Formula  Space group  System  Method  Result  expt.
Co3FeGe  Cmcm  P = 4 GPa  DFT-r2SCAN  unit cell dimension a 3.976 Å; unit-cell edge length b 14.20 Å; unit-cell parameter c 3.980 Å; crystal density 9.025 g cm⁻³; average nearest-neighbour interatomic distance 2.430 Å; shortest Ge–neighbor distance in the first coordination shell 2.437 Å  -
Pb4SnTe5  Imm2  on the lattice of Cd4SnTe5  DFT-r2SCAN  average nearest-neighbour interatomic distance 3.029 Å; mean bond length between the Pb site and its 4 nearest neighbours 3.157 Å  -
BaMgNi5P2  P4/mmm  +0.5% uniaxial strain along [110]  DFT-PBEsol  calculated VBM–CBM gap 0.00 eV  -
Ba4TiRu3O12  R-3m  -  AM05  net magnetic moment μ 0.12 μB/atom  -
Ga2NbTa2  P4/mbm  -  PET-OMat-S (machine-learned potential)  GH 102.2 GPa; VRH-averaged elastic modulus E 257.2 GPa; elastic constant C11 290.1 GPa; elastic constant C12 135.7 GPa; elastic constant C13 115.0 GPa; elastic constant C33 283.6 GPa  -
CSe2  P4_2/mnm  P = 1.5 GPa  DFT-HSE06  calculated VBM–CBM gap 2.32 eV  -
Ni3Si  Pm-3m  -  MACE-MPA-0 (machine-learned potential)  formation energy -0.44 eV per atom  formation enthalpy = -149.1 kJ/mol (298 K)
half-Heusler NiErSb  -  -  DFT-PBEsol  net magnetic moment μ 0.95 μB/atom  -
In2AuNi11Sc2  I4/mmm  -  DFT-PBEsol  atomic volume 12.8 Å³ per atom  -
C32H26P2O4  P-1  -  DSH  calculated minimum direct band gap 2.419 eV  -
Al4CoRh2  P4/mmm  -  DFT-HSE06  elastic constant C33 296.6 GPa; elastic constant C44 83.97 GPa; ν_VRH 0.295; longitudinal wave speed cL in a polycrystal 6.658 km/s; vt (polycrystal) 3.592 km/s; ΘD (elastic) 496.0 K  -
Au2In2SnSb  R3m  -  MACE-MPA-0 (machine-learned potential)  minimum optical phonon frequency ω_min at the Γ point (imaginary modes negative) 32.19 cm^-1  -
AgPd2Cr  P4/mmm  P = 16 GPa  DFT (LDA)  net magnetic moment μ 0.82 μB/atom  -
BaFeS2O8  P-3m1  -  DFT-r2SCAN  net magnetic moment μ 0.33 μB/atom  -
AlLiSe2  I-42d  -  MACE-MPA-0 (machine-learned potential)  atomic volume 23.7 Å³ per atom  -
hexagonal Sb2Te  -  shear strain of +1.5% between the [11-20] and [1-100] directions  HSE06+D3(BJ)  calculated VBM–CBM gap 0.00 eV  -
Li3PO4  I-42m  -  HSE06+BSE  binding energy of the lowest zero-momentum exciton 1.573 eV; optical gap (lowest bright exciton) 7.878 eV; refractive index at 589 nm including excitonic effects 1.643  Li3PO4 (phase not stated): refractive index = 1.562 (at 589 nm, greatest principal value)
Y3As2Bi  P-3m1  P-3m1-ordered, unlike-pair fraction 17%  MS-PBEl  calculated VBM–CBM gap 0.00 eV  -
AlGaSe3  Cmc2_1  +2.4% biaxial (010) strain at constant perpendicular cell length  r2SCAN+D4  calculated VBM–CBM gap 2.00 eV  -
ordered Mg0.6Hg0.4S  I-4m2  in the unit cell of Mg3Hg2Se5  DFT-PBEsol  average electron effective mass 0.15 mₑ  -
C34H26  P-1  P = 1 GPa  r2SCAN+D3(BJ)  atomic volume 8.7 Å³ per atom  C34H26 (P-1) at ambient pressure: volume = 10.47 Å³/atom (293 K, diffraction)
CaInBr6  Fm-3m  -  WC  density of states within about 0.2 eV of the Fermi energy 1.067 states/eV per atom  -
SiI3At  Pmn2_1  -  HSE06+D3  atomic volume 48.9 Å³ per atom  -
Zr5Ge3  P6_3/mcm  +2% biaxial (0001) strain at constant perpendicular cell length  DFT-r2SCAN  average nearest-neighbour interatomic distance 2.804 Å; shortest Zr–neighbor distance in the first coordination shell 2.803 Å; largest Zr–ligand distance in the first coordination shell 3.663 Å  -
SnCd2GeSb4  Ama2  -  MACE-MPA-0 (machine-learned potential)  minimum optical phonon frequency ω_min at the Γ point (imaginary modes negative) 20.04 cm^-1  -
C4H3N3  Pc  -  RS-DDH  calculated VBM–CBM gap 7.04 eV  -
PbLaCsF6  P31c  P3-ordered, unlike-pair fraction 100%  DFT-r2SCAN  average electron effective mass 2.51 mₑ  -
AuPt4Hf5  P4/mmm  -  DFT-r2SCAN  crystal density 16.83 g cm⁻³; average nearest-neighbour interatomic distance 2.863 Å; unit cell dimension a 3.352 Å; unit-cell parameter c 16.42 Å; mean bond length between the Hf site and its 12 nearest neighbours 3.024 Å  -
MoCr2WHf2  C2/m  -  OFR2  calculated VBM–CBM gap 0.00 eV  -
TiMo5  Cmmm  -  DFT-HSE06  formation energy -0.11 eV per atom  -
NiCa3O4  R-3c  -  GAM  maximum local spin moment 1.264 Bohr magnetons  -
Zn4Hg6Se2TeS7  Pm  -  DFT-PBEsol  atomic volume 24.3 Å³ per atom  -